formula & space group & case & functional & remark & result & observed \\
\hline
BaSrZrRuO6 & F-43m & - & PBEsol & - & volume 13.3 Å³/atom & - \\
thortveitite-type Mn2V2O7 & - & - & r2SCAN & not the ground state & largest spin moment on one atom 3.952 μB & Mn2V2O7 (alpha, triclinic, P-1): ordered moment = 5.19 μB (single crystal, for Mn, 4 K, single-crystal neutron diffraction refinement) \\
antifluorite Ir2P & - & (1 1 1) slab, slab thickness = 16.1 Å & PBE & doubtful & density of states within about 0.2 eV of the Fermi level 0.359 states/eV per atom & - \\
1T-SnSSe & - & with +0.8% equibiaxial strain applied parallel to (0001) & PBE+D3(BJ) & - & lattice constant a 3.784 Å; lattice constant c 5.840 Å & - \\
Hf4CN3 & C2/m & - & vdW-DF-C09 & - & density of states within about 0.4 eV of the Fermi level 0.259 states/eV per atom & - \\
ordered PbS0.4Se0.6 & I4/mmm & - & PBEsol & - & shear modulus (Hill average) 31.13 GPa; Young's modulus (Hill average) 78.80 GPa; elastic constant C11 95.82 GPa; elastic constant C12 58.86 GPa; elastic constant C13 13.22 GPa & - \\
SrAlSnH & P3m1 & (11-20) surface, 8.9 Å film & SCAN & doubtful: it includes the strain energy of another functional's geometry & surface energy 0.83 J/m2 & - \\
HfZr2N3 & P-3m1 & (10-10) surface, 11.1 Å film & PBEsol & - & mean distance to the nearest neighbour 2.163 Å; distance between the film's outermost nuclei 9.800 Å; shortest distance between two atoms 2.019 Å & - \\
AlIn3N4 & P3m1 & - & PBE+D3(BJ) & - & volume 14.6 Å³/atom & - \\
HfGeSiN4 & I2_12_12_1 & - & PBE & - & volume 11.5 Å³/atom & - \\
ZrTiSiGe & P21/m & (010) surface, 3.7 Å film & PBEsol & - & mean distance to the nearest neighbour 2.551 Å; distance between the film's outermost nuclei 2.390 Å; shortest distance between two atoms 2.476 Å & - \\
SnCuO2 & Pm & neutral O vacancy (site 1 of 6), 24-atom cell & PBE & - & density of states within about 0.4 eV of the Fermi level 0.372 states/eV per atom & - \\
ZrTaC2 & P4/mmm & (1 1 0) slab, slab thickness = 9.2 Å & PBEsol & - & work function 3.62 eV & - \\
InAlTe3 & R-3 & (0001) slab, slab thickness = 13.0 Å & PBEsol & - & surface energy 0.11 J/m2 & - \\
Sb8Se6Te5S & - & sheet & LDA & - & hole mass (harmonic mean over directions) 0.249 m_e; energy of mixing from Sb4Se3Te3 and Sb4Se3S3 as such sheets 2.472 meV/atom & - \\
ordered MoS0.5Se1.5 & P2/m & sheet, 1 ML & HSE06@PBE & doubtful & ionization energy 5.38 eV & - \\
W2Se3Te & P3m1 & Ta substituting for W (next to 6 Se), 1 in 8 & LDA & doubtful: it includes the strain energy of another functional's geometry & substitution energy -0.83 eV & - \\
HfZrMo4 & F-43m & Sc substituting for Zr, 1 in 4 & PBEsol & - & lattice constant a 7.508 Å; mean distance from the doped site to its 16 nearest neighbours 3.145 Å; change in volume per atom -0.148 % & - \\
wurtzite SiGe & P63mc & (10-10) surface, 16.9 Å film, hydrogen-capped & HSE06@PBE & - & theoretical smallest direct gap 1.262 eV & - \\
akimotoite (MgSiO3) & - & (11-20) slab, slab thickness = 9.4 Å & PBE+D3 & - & ionization energy 6.71 eV & - \\
ordered Cd0.5Zn0.5O & P3m1 & (11-20) slab, slab thickness = 10.1 Å & PBEsol & - & surface energy 0.73 J/m2 & - \\
CsAgF3 & I4/mcm & (1 0 0) slab, slab thickness = 9.5 Å & r2SCAN & - & mean distance to the nearest neighbour 2.251 Å; distance between the film's outermost nuclei 8.959 Å; shortest distance between two atoms 2.003 Å & - \\
ordered Cd0.2Hg0.8Te & F222 & Bi atom occupying a Hg lattice site (Bi_Hg) (site 1 of 2), 1 out of 12 & optB88-vdW & doubtful: it includes the strain energy of another functional's geometry & substitution energy 0.80 eV & - \\
FePtNi & Cm & neutral Pt antisite on the Fe site (Pt_Fe) (next to 3 Fe, 6 Ni and 3 Pt), supercell size: 36 atoms & r2SCAN & - & density of states within about 0.4 eV of the Fermi level 0.750 states/eV per atom; spin polarisation near the Fermi level -59.56 %; net spin moment of the cell 48.7 μB; largest spin moment on one atom 3.289 μB & - \\
SnGe3S2Se2 & Pm & neutral Ge-on-Se antisite (site 1 of 3), 32-atom cell & rVV10 & - & mean outward shift of the defect site's first shell of neighbours 0.011 Å; largest shift of a host atom 0.231 Å & - \\
B1 LiCl & - & (1 1 0) slab, slab thickness = 12.6 Å & LDA & - & electron affinity 1.75 eV & - \\
YNbO4 & P2/c & N atom occupying an O lattice site (N_O) (4-fold site), 1 out of 16 & PBE & - & net spin moment of the cell 1 μB; largest spin moment on one atom 0.415 μB & - \\
Al5P3As2 & R3m & Sn substituting for As (site 1 of 2), 1 in 8 & PBEsol & doubtful: the moment doesn't fit the electron count, so bands are partly filled on this k-mesh & net spin moment of the cell 0.556 μB; largest spin moment on one atom 0.141 μB & - \\
D019 Mg3Sn & - & - & LDA & doubtful: it includes the strain energy of another functional's geometry & formation energy -0.15 eV/atom & - \\
ordered SnSTe0.5Se0.5 & - & sheet & LDA & doubtful: it includes the strain energy of another functional's geometry & energy of mixing from SnSSe and SnSTe as such sheets 2.956 meV/atom & - \\
CrAsS4 & - & sheet & PBEsol & not the ground state & net magnetic moment 0.48 μB/atom & - \\
Fe4Pt3Pd & Cmmm & - & EAM (force field) & - & shear modulus (Hill average) 57.78 GPa; Young's modulus (Hill average) 158.5 GPa; Poisson's ratio (Hill average) 0.372 & - \\